HgF2 (Fm-3m): theory against experiment

### Bulk modulus
| source | value | notes |
|---|---|---|
| MACE-MPA-0 (machine-learned potential) | 94.68 GPa | calculated |
| DFT (PBE) | 85.8 GPa | calculated |
| DFT (LDA) | 119.7 GPa | calculated |
| r2SCAN+rVV10 | 111 GPa | calculated |
| DFT (PBEsol) | 101.6 GPa | calculated |
| PET-OMAD-S (machine-learned potential) | 104.8 GPa | calculated |
| revPBE+D3 | 119.1 GPa | calculated |
| DFT (r2SCAN) | 105 GPa | calculated |
| LDA+U | 119.7 GPa | calculated |
| PBEsol+D3(BJ) | 124.4 GPa | calculated |
| optB88-vdW | 89.8 GPa | calculated |
| r2SCAN+D4 | 107.8 GPa | calculated |
| expt. | 94.4 GPa | powder, high-pressure X-ray diffraction |

### Cohesive energy
| source | value | notes |
|---|---|---|
| DFT (r2SCAN) | 2.35 eV/atom | calculated |
| DFT (PBE) | 2.22 eV/atom | calculated |
| AFQMC, on the r2SCAN structure | 2.37 eV/atom | calculated |
| RPA, on the r2SCAN structure | 2.13 eV/atom | calculated |
| r2SCAN+rVV10 | 2.49 eV/atom | calculated |
| expt. | 2.25 eV per atom | heats of formation |

### Formation energy
| source | value | notes |
|---|---|---|
| DFT (PBE) | -1.391 eV/atom | calculated |
| RPA, on the r2SCAN structure | -1.51 eV/atom | calculated |
| PET-MAD-S 1.6 (machine-learned potential) | -1.631 eV/atom | calculated |
| r2SCAN+D3(BJ) | -1.623 eV/atom | calculated |
| rVV10 | -1.524 eV/atom | calculated |
| hybrid DFT (HSE06) | -1.492 eV/atom | calculated |
| RPA@r2SCAN | -1.493 eV/atom | calculated |
| PBE0 | -1.506 eV/atom | calculated |
| DFT (PBEsol) | -1.414 eV/atom | calculated |
| r2SCAN+rVV10 | -1.654 eV/atom | calculated |
| PET-MAD (a learned potential that was trained on r2SCAN), at its own relaxed structure and not DFT's | -1.624 eV/atom | calculated |
| DFT (r2SCAN) | -1.614 eV/atom | calculated |
| revTPSS | -1.371 eV/atom | calculated |
| vdW-DF2 | -1.488 eV/atom | calculated |
| expt. | -405 kJ/mol, or -1.4 eV/atom | formation enthalpy, 298 K |

### Lattice constant a
| source | value | notes |
|---|---|---|
| RPBE | 5.741 Å | calculated |
| r2SCAN0 | 5.509 Å | calculated |
| PBE+D3 | 5.607 Å | calculated |
| DFT (r2SCAN) | 5.552 Å | calculated |
| vdW-DF2 | 5.736 Å | calculated |
| B3LYP | 5.62 Å | calculated |
| optB86b-vdW | 5.582 Å | calculated |
| DFT (LDA) | 5.453 Å | calculated |
| PBE0 | 5.561 Å | calculated |
| DFT (PBE) | 5.647 Å | calculated |
| r2SCAN+D3 | 5.532 Å | calculated |
| r2SCANh | 5.53 Å | calculated |
| hybrid DFT (HSE06) | 5.565 Å | calculated |
| DFT (PBEsol) | 5.546 Å | calculated |
| expt. | 5.54 Å | fluorite type |
| expt. | 5.537 Å | - |
| expt. | 5.55 Å | fluorite type (C1) |

### Volume
| source | value | notes |
|---|---|---|
| DFT (PBEsol) | 14.23 Å³/atom | calculated |
| DFT (r2SCAN) | 14.23 Å³/atom | calculated |
| PBE+D3 | 14.69 Å³/atom | calculated |
| HSEsol | 13.79 Å³/atom | calculated |
| MACE-MPA-0 (machine-learned potential) | 15.19 Å³/atom | calculated |
| MACE-MPA-0 (a learned potential that was trained on PBE), at its own relaxed structure and not DFT's | 15.19 Å³/atom | calculated |
| CHGNet 0.3.0 (machine-learned potential) | 14.9 Å³/atom | calculated |
| revTPSS | 14.4 Å³/atom | calculated |
| hybrid DFT (HSE06) | 14.37 Å³/atom | calculated |
| SCAN | 14.14 Å³/atom | calculated |
| B3LYP | 14.79 Å³/atom | calculated |
| vdW-DF | 15.62 Å³/atom | calculated |
| DFT (LDA) | 13.57 Å³/atom | calculated |
| PBE0 | 14.33 Å³/atom | calculated |
| expt. | 14.17 Å³/atom | diffraction |